First-principles data

We ran HSE06 on a neutral vacancy on the palladium sublattice in orthorhombic La2PdSi3 [Fmmm, #69] (24-site supercell) and found that its DOS within ~0.4 eV of EF is 0.398 states/eV per atom.
We ran rev-vdW-DF2 on the (100) face of orthorhombic CdSeTe4Zn4 [Imm2, #44] (6.4 Å thick layer) and found that its electron affinity (EA) is 3.64 eV.
We ran PET-OMAD-S (machine-learned potential) on tetragonal PPdSr [I41md, #109] (remark: without LO-TO splitting) and found that its highest Γ-point phonon frequency is 327 1/cm.
Experimentally, undoped Sr2SnO4 (Cmce) has an optical gap of 4.6 eV (roughly, at an unstated temperature, by optical absorption). We ran r2SCAN on substitutional phosphorus on the tin site in orthorhombic strontium orthostannate (Sr2SnO4) [Cmce, #64] (1 out of 4) and found that its theoretical widest band gap in the vicinity of the Fermi level is 2.973 eV and its theoretical gap between the highest occupied and lowest unoccupied levels is 0.000 eV.
When monoclinic As6B4GaIn [Cm, #8] is calculated with PBEsol (remark: doubtful: it relaxed to a cell whose proportions differ from the given one's by over 8%), the GH is 73.41 GPa, the isotropic Young's modulus in the Voigt–Reuss–Hill (VRH) scheme is 178.2 GPa, the highest Γ-point phonon frequency of the simulation cell is 632.0 1/cm, the energy relative to the composition-weighted average of GaB2As3 and InB2As3 in their Imm2 forms is 9.426 meV/atom, the Hill-averaged Poisson ratio is 0.214 and the hardness (Vickers, empirical estimate) is 11.09 GPa.
As measured, GaAs0.5Sb0.5 (alloy, F-43m) has a band gap of 0.81 eV. We ran HSE06 on triclinic ordered GaAs0.5Sb0.5 [P1, #1] and found that its theoretical widest band gap in the vicinity of the Fermi level is 0.743 eV and its theoretical gap between the highest occupied and lowest unoccupied levels is 0.743 eV.
When the (100) face of tetragonal Ag5BrF4 [I4/m, #87] (3.9 Å thick layer) is calculated with r2SCAN, the surface energy σ is 0.43 J m⁻².
When a neutral vacancy on the silicon sublattice (site 6 of 7) in monoclinic C8Si7Ta [Cm, #8] (32-site supercell) is calculated with r2SCAN, the DOS within ~0.4 eV of EF is 0.150 states/eV per atom.
We ran HSE06 on a film with its surfaces parallel to the (11-20) planes of CrLiSe2 (thickness ≈ 7 Å, indexed as {110} in the underlying cubic cell, Na substituted for the outermost Li) and found that its IP is 4.60 eV.
When the (110) face of cubic AuCuSi [F-43m, #216] (4.0 Å thick layer) is calculated with r²SCAN+rVV10+SOC, the surface energy σ is 1.16 J m⁻².
Experimentally, undoped LaNbO4 (monoclinic fergusonite, C2/c) has a band gap of 4.35 eV (powder, UV-vis diffuse reflectance). We ran HSE06 on substitutional arsenic on the niobium site in scheelite lanthanum niobate (doped with 25% arsenic) and found that its theoretical widest band gap in the vicinity of the Fermi level is 5.927 eV and its theoretical gap between the highest occupied and lowest unoccupied levels is 5.927 eV.
In the lab, SSeSn (alloy, P-3m1) shows a band gap of 1.59 eV (nanostructure, diffuse reflectance). When orthorhombic SSeSn [Pccm, #49] is calculated with r²SCAN50, the theoretical E_gap is 5.09 eV.